Simulation summary

Formula	Space group	Case	Functional	Remark	Result	experiment
rutile HfO2	-	-	r²SCAN	-	calculated electronic band gap 4.53 eV	HfO2 (phase not stated): band gap = 5.6 eV (approximate, gate dielectric)
cubic KTaO3	-	-	PW91	-	mean atomic volume 13.0 Å3/atom	volume = 12.69 Å³/atom (298 K, diffraction)
AlB2As3	P-6m2	at 1 GPa	PBE+D3(BJ)	-	calculated electronic band gap 0.00 eV	-
alpha-WSi2	-	-3% [100] uniaxial strain, lateral dimensions fixed	MACE-MPA-0 (machine-learned potential)	without LO-TO splitting	highest phonon wavenumber at q = 0 (without LO–TO splitting) 427 1/cm	WSi2 (I4/mmm): highest zone-centre phonon = 450 cm⁻¹ (film, Raman scattering)
AuCl	-	2D sheet, in-plane εxx = εyy = -1%	HSE06	-	calculated Eg^dir 3.399 eV	-
YAl3N4	Cmmm, #65	ε_biax = +1.5% in the (001) plane	PBE	-	low-frequency dielectric constant 79.5	-
KCuH3	I4/mcm, #140	-2.4% uniaxial strain parallel to [110]	PET-OMat-S+D3(BJ) (machine-learned potential)	doubtful: the cells may differ in a second way, such as a distortion that only some of them made, so their differences needn't come from the stated change; without LO-TO splitting	highest phonon wavenumber at q = 0 (without LO–TO splitting) 1533 1/cm	-
Li2GeS3	Cc, #9	shear strain of +1.12% between the [001] and [010] directions	PBE	-	strain energy per atom 0.188 meV per atom; shear stress σs 0.260 GPa	-
Cs2Na2PBr	P4mm, #99	-	PBE	-	second-order elastic constant C33 16.57 GPa; second-order elastic constant C44 4.33 GPa; Voigt-Reuss-Hill Poisson ratio ν_VRH 0.279; polycrystalline P-wave velocity 2.561 km/s; transverse sound velocity vt of the polycrystalline aggregate 1.417 km/s; Debye temperature from elastic constants 141.4 K	-
Y3Si6N11	P4bm, #100	at p = 3 GPa	GFN1-xTB (tight binding)	-	mean atomic volume 12.4 Å3/atom	-
Hf4VCN4	R3m, #160	in the Hf4ZrCN4 lattice	PBE	-	net magnetization 0.05 Bohr magnetons per atom	-
NbPt3S6Se2	P2/m, #10	ε_biax = -1% in the (100) plane	optB88-vdW	doubtful	average DOS within approximately ±0.4 eV of the Fermi level 0.345 states/eV per atom; strain energy per atom 2.010 meV per atom	-
KCo2In9	P6/mmm	+3% biaxial strain in the (10-10) plane	AM05	-	calculated electronic band gap 0.00 eV	-
ZrSi2O6	C2, #5	+1% uniaxial strain parallel to [100]	PBE	-	strain energy per atom 0.312 meV per atom; stress along the uniaxial loading direction (positive for tension) 0.734 GPa	-
PbCrBO4	Pnma	-	r²SCAN	-	maximum atom-resolved spin moment 2.890 μB	-
YScSi2O7	C2, #5	-	r²SCAN	-	shortest Sc–neighbor distance in the first coordination shell 2.106 Å; maximum distance from Sc to its first-shell neighbors 2.145 Å	-
FeRu	R-3m, #166	-	PET-OMat-S (machine-learned potential)	not the ground state	VRH shear modulus G 97.15 GPa; isotropic Young's modulus in the Voigt–Reuss–Hill (VRH) scheme 232.7 GPa; ΔE relative to P4/nmm 64.56 meV per atom; Voigt-Reuss-Hill Poisson ratio ν_VRH 0.197; polycrystalline P-wave velocity 5.048 km/s; transverse sound velocity vt of the polycrystalline aggregate 3.100 km/s	-
Mo3WS5Se3	P3m1	-1.6% biaxial strain in the (0001) plane	PBE+D3(BJ)	-	lattice constant a 3.145 Å; c-axis lattice parameter 24.79 Å; mass density 6.796 g/cc; ⟨dNN⟩ 2.424 Å; shortest Mo–neighbor distance in the first coordination shell 2.389 Å; maximum distance from Mo to its first-shell neighbors 2.514 Å	-
ordered Si0.5Sn0.5	Cm, #8	ε_biax = +1% in the (001) plane	revTPSS	-	half-trace of the in-plane stress tensor (compression negative) 0.520 GPa	-
Ge7C	P3m1, #156	-	PET-MAD-S 1.6 (machine-learned potential)	-	VRH shear modulus G 47.35 GPa; isotropic Young's modulus in the Voigt–Reuss–Hill (VRH) scheme 117.9 GPa; second-order elastic constant C11 139.6 GPa; second-order elastic constant C12 48.63 GPa; second-order elastic constant C13 35.05 GPa; second-order elastic constant C33 179.2 GPa	-
ordered Sn0.5Si0.5O2	F-43m, #216	-	SevenNet-0 (machine-learned potential)	without LO-TO splitting	highest phonon wavenumber at q = 0 (without LO–TO splitting) 1045 1/cm	-
ordered Hf0.5Zr0.5Ni3	P-6m2, #187	+3% uniaxial strain parallel to [11-20]	PBE	-	lattice constant a 5.297 Å; c-axis lattice parameter 4.269 Å; mass density 9.763 g/cc; ⟨dNN⟩ 2.530 Å; shortest Ni–neighbor distance in the first coordination shell 2.485 Å; maximum distance from Ni to its first-shell neighbors 2.942 Å	-
LaBiAl2O6	P-3m1, #164	-	PBEsol	-	calculated electronic band gap 2.15 eV	-
ordered PbHf0.5Ti0.5O3	Pmm2, #25	-	PW91	-	E_form -2.53 eV atom⁻¹	-